crystal; symmetry; case; method; result; measured
AcTi₄S₈; R3̄m, No. 166; -; r2SCAN meta-GGA; magnetic moment 0.01 μB/atom; -
quaternary Heusler MnFeCoSi; -; -; r2SCAN meta-GGA; magnetic moment 1.00 μB/atom; saturation moment per atom = 1.012 μB (5 K, SQUID magnetometry)
Lu₂OsPd; P4/mmm, No. 123; 189Os Mössbauer effect; r2SCAN meta-GGA; Os isomer shift relative to a ¹⁸⁹Ir source -0.80 mm/s; -
ZrTa₅; Cmmm, No. 65; -; r2SCAN meta-GGA; "R(450 nm) 42 %; R(550 nm) 38 %; R(633 nm) 62 %; R(650 nm) 67 %"; -
Ag₅GaBr₈; I4̄m2, No. 119; -; r2SCAN+rVV10; "electron occupation of the 4d subshell per silver atom 9.9; occupied Ag 4d band center relative to the valence band maximum -2.71 eV; electron occupation of the 4s subshell per gallium atom 1.0; occupied Ga 4s band center relative to the valence band maximum -8.43 eV; electron occupation of the 4p subshell per gallium atom 1.6; electron occupation of the 4p subshell per bromine atom 5.4"; -
Sc₃Pt₂Si₄; C2/m, No. 12; -; r2SCAN meta-GGA; "Sc 3d PDOS at EF (states/eV/Sc atom) 0.64; Pt 5d PDOS at EF (states/eV/Pt atom) 0.20; Si 3p PDOS at EF (states/eV/Si atom) 0.18"; -
Pt₅AgZn₆; Cmmm, No. 65; -; r2SCAN meta-GGA; "absorption cross section per unit volume of a small sphere in water from 400 to 700 nm 22 μm²/μm³; absorption cross section per unit volume of a small sphere in water from 700 to 1350 nm 5.0 μm²/μm³"; -
Ca4CdF10; R-3m; -; r2SCAN shifted to the HSE06 gap; "long-wavelength refractive index 1.49; high-frequency dielectric constant 2.21; refractive index n (λ = 589 nm) 1.50; Δn (long-wavelength limit) 0.001; Δn at 589 nm 0.001; reciprocal dispersive power 94"; -
Cu6MnTaSe8; F-43m; -; r2SCAN meta-GGA; magnetic moment 0.00 μB/atom; -
Rh₂CuAl₃; Cmmm, No. 65; -; r2SCAN meta-GGA; ρλ product along the least favorable axis 15.7 ×10⁻¹⁶ Ω m²; -
Ni6Pt2Sb; P-1; -; r2SCAN meta-GGA; "electron occupation of the 5p subshell per antimony atom 3.6; occupied Sb 5p band centre relative to EF -5.50 eV"; -
Sr₂Pd₂Ag; C2/c, No. 15; -; r2SCAN meta-GGA; "imaginary part of the interband dielectric function at 0.5 eV 40; imaginary part of the interband dielectric function at 0.75 eV 36; imaginary part of the interband dielectric function at 1 eV 22; imaginary part of the interband dielectric function at 1.25 eV 19; imaginary part of the interband dielectric function at 1.5 eV 15; imaginary part of the interband dielectric function at 2 eV 12"; -
CuGa₅; I4/mcm, No. 140; -; r2SCAN meta-GGA; ρλ product along the least favorable axis 14.2 ×10⁻¹⁶ Ω m²; -
Au₆InAl₃; P2₁/m, No. 11; -; r2SCAN meta-GGA; "electron occupation of the 5d subshell per gold atom 9.6; occupied Au 5d band centre relative to EF -5.23 eV; electron occupation of the 5s subshell per indium atom 1.3; occupied In 5s band centre relative to EF -5.57 eV; electron occupation of the 5p subshell per indium atom 2.1; occupied In 5p band centre relative to EF -4.08 eV"; -
Ba₄CaTa₃O₁₂; Im3̄m, No. 229; -; r2SCAN meta-GGA; "plasma energy ħω_p 2.15 eV; rms Fermi velocity ⟨v_F²⟩^(1/2) 3.03 ×10⁵ m/s; ρλ 33.8 ×10⁻¹⁶ Ω m²"; -
La₅IrSn₂; Pbam, No. 55; -; r2SCAN meta-GGA; "imaginary part of the interband dielectric function at 0.5 eV 51; imaginary part of the interband dielectric function at 0.75 eV 29; imaginary part of the interband dielectric function at 1 eV 29; imaginary part of the interband dielectric function at 1.25 eV 23; imaginary part of the interband dielectric function at 1.5 eV 19; imaginary part of the interband dielectric function at 2 eV 15"; -